Simulation summary

compound & space group & theory & result & experiment \\
\hline
tetragonal Hg$_3$In$_2$Ga$_4$S$_{12}$ & I$\bar{4}$ & hybrid DFT (HSE06) & calculated lowest direct bandgap 2.46 eV & - \\
Ba2GaSbO6 & Fm-3m & DFT (r2SCAN) & formation energy from the elements -2.41 eV per atom & - \\
tetragonal SrIr$_2$B$_2$ & I4/mmm & DFT-PBE & V/N 16.5 Å3/atom & SrIr2B2 (Fddd): volume = 15.19 Å³/atom (diffraction) \\
Si: the Si(001) surface with 1 Cl and 2 H added, structure ca25c1 & - & PBEsol & energy relative to the initial configuration -1.11 eV & - \\